Calculated properties

We ran HSE06 hybrid DFT on Mn2Fe3V(PO4)6 in R3, #146 and found that its calculated E_g^dir is 1.79 eV.

When Hg3HfSe2Cl6 in P-3m1, #164 is calculated with r²SCAN+rVV10, the V/N is 28.4 Å^3/atom. When Hg3HfSe2Cl6 (P21/c) is measured, the volume is 27.10 Å³/atom (diffraction).

When Rb2Ho2NpSe6 in C2/m is calculated with r²SCAN+rVV10 (remark: 4f levels left out), the calculated E_g^dir is 1.48 eV.

When Ni2GaAl2 in P-3m1, #164 is calculated with r2SCAN meta-GGA, the average Bader charge of Ni is -1.84 e, the average Bader charge of Ga is 0.17 e and the average Bader charge of Al is 1.75 e.